DFT results

K3SmAs2S8 (C2/c) was studied in B3LYP, where its a-axis lattice constant equals 10.684 angstrom, its cell parameter along the b axis equals 19.934 angstrom, its c-axis length equals 9.216 angstrom and its β equals 118.04 degrees.
In experiments on Nb (Im-3m), a = 3.3 Å (bcc, 273 K). body-centered cubic Nb was studied in DFT-LDA, where its a-axis lattice constant equals 3.247 angstrom.
In the lab, Mg2Sn (Fm-3m) shows a = 6.777 Å (fluorite type (C1)). antifluorite Mg2Sn was studied in DFT-LDA, where its a-axis lattice constant equals 6.663 angstrom.
Experiment gives CuCl (F-43m) a = 5.406 Å (γ, cubic, 298 K). zinc-blende CuCl was studied in GGA-PBEsol, where its a-axis lattice constant equals 5.290 angstrom.
When Co2TiSi (Fm-3m) is measured, a = 5.77 Å. full-Heusler Co2TiSi was studied in rev-vdW-DF2, where its a-axis lattice constant equals 5.720 angstrom.
As measured, KClO3 (P21/m) has a = 4.657, b = 5.591, c = 7.099 Å (single crystal, single-crystal X-ray diffraction, on the paper's own axes). monoclinic KClO3 (P21/m) was studied in r²SCAN, where its a-axis lattice constant equals 4.661 angstrom, its cell parameter along the b axis equals 5.580 angstrom and its c-axis length equals 6.916 angstrom.
Experiment gives MnS (Fm-3m) a = 5.224 Å (face-centred cubic). alpha-MnS (Fm-3m) was studied in r²SCAN+D3 (remark: D3 may have made this false), where its a-axis lattice constant equals 5.130 angstrom.
In the lab, LaIr3 (R-3m) shows a = 5.32, c = 26.34 Å (rhombohedral PuNi3 type, hexagonal setting, diffraction). rhombohedral LaIr3 (R-3m) was studied in HSEsol, where its a-axis lattice constant equals 5.323 angstrom and its c-axis length equals 26.288 angstrom.
Experiment gives Fe2B2O5 (P-1) a = 3.239, b = 6.168, c = 9.387 Å (single crystal, single-crystal X-ray diffraction, on the paper's own axes). Within rVV10, triclinic Fe2B2O5 (P-1) is found to have an a-axis lattice constant of 3.164 angstrom, a cell parameter along the b axis of 6.492 angstrom, a c-axis length of 8.950 angstrom, an angle between the b and c axes of 102.74 degrees, a β of 87.99 degrees and a γ of 94.72 degrees.
Within r²SCAN+D4, K6Yb3P5S20 (C2/c) is found to have an a-axis lattice constant of 27.134 angstrom, a cell parameter along the b axis of 12.579 angstrom, a c-axis length of 25.234 angstrom and a β of 118.23 degrees.
Measurements on YFe2 (Fd-3m) find a = 7.357 Å (Laves phase, X-ray powder diffraction). Within vdW-DF-cx, C15 YFe2 is found to have an a-axis lattice constant of 7.149 angstrom.
Experiment gives MgBr2 (P-3m1) a = 3.82 Å (CdI2 type). Within r²SCAN+rVV10, trigonal MgBr2 (P-3m1) is found to have an a-axis lattice constant of 3.828 angstrom and a c-axis length of 6.262 angstrom.
In experiments on Fe3Sn2 (R-3m), a = 5.344, c = 19.845 Å (rhombohedral). Within BEEF-vdW, kagome Fe3Sn2 (R-3m) is found to have an a-axis lattice constant of 5.367 angstrom and a c-axis length of 19.928 angstrom.
Experiment gives Mo (Im-3m) a = 3.15 Å (bcc, 298 K). Within HSEsol, bcc Mo is found to have an a-axis lattice constant of 3.118 angstrom.
Experiment gives Pd2TiIn (Fm-3m) a = 6.365 Å. Within revPBE+D3, cubic Pd2TiIn (Fm-3m) is found to have an a-axis lattice constant of 6.332 angstrom.
When HfRh (Pm-3m) is measured, a = 3.227 Å (CsCl type, X-ray diffraction). cubic HfRh (Pm-3m) was studied in GGA-PBE, where its a-axis lattice constant equals 3.274 angstrom.
When NbS2Cl2 (C2/m) is measured, a = 6.278, b = 11.091, c = 6.693 Å (crystal structure determination, on the paper's own axes). monoclinic NbS2Cl2 (C2/m) was studied in PBE0 (remark: it relaxed far from the starting structure), where its a-axis lattice constant equals 6.320 angstrom, its cell parameter along the b axis equals 11.074 angstrom, its c-axis length equals 8.098 angstrom and its β equals 112.44 degrees.
Within revPBE, CrB-type ZrPd is found to have an a-axis lattice constant of 3.391 angstrom, a cell parameter along the b axis of 10.471 angstrom and a c-axis length of 4.405 angstrom.
When NaAl11O17 (P63/mmc) is measured, a = 5.59, c = 22.53 Å (β-alumina, composition Na2O·(8-11)Al2O3). hexagonal NaAl11O17 (P63/mmc) was studied in RPBE, where its a-axis lattice constant equals 5.693 angstrom and its c-axis length equals 22.967 angstrom.
As measured, Cs2Sb (Pnma) has a = 15.985, b = 6.319, c = 10.995 Å (diffraction, on the paper's own axes). orthorhombic Cs2Sb (Pnma) was studied in vdW-DF-cx, where its a-axis lattice constant equals 15.924 angstrom, its cell parameter along the b axis equals 6.267 angstrom and its c-axis length equals 11.079 angstrom.
As measured, La2S3 (Pnma) has a = 7.66, b = 4.22, c = 15.95 Å (diffraction, on the paper's own axes). Within AM05, alpha-La2S3 is found to have an a-axis lattice constant of 7.507 angstrom, a cell parameter along the b axis of 4.122 angstrom and a c-axis length of 15.673 angstrom.
In the lab, LiCl (Fm-3m) shows a = 5.13 Å (cF8). B1 LiCl was studied in r²SCAN, where its a-axis lattice constant equals 5.117 angstrom.
In the lab, Ag2Nb(S2)(P2S6) (Pnma) shows a = 12.219, b = 26.372, c = 6.752 Å (diffraction, on the paper's own axes). Within r²SCANh, orthorhombic Ag2Nb(S2)(P2S6) (Pnma) is found to have an a-axis lattice constant of 12.403 angstrom, a cell parameter along the b axis of 26.622 angstrom and a c-axis length of 6.798 angstrom.
Measurements on CsAg5Te3 (P42/mnm) find a = 14.672, c = 4.601 Å (diffraction). tetragonal CsAg5Te3 (P42/mnm) was studied in rVV10, where its a-axis lattice constant equals 14.831 angstrom and its c-axis length equals 4.635 angstrom.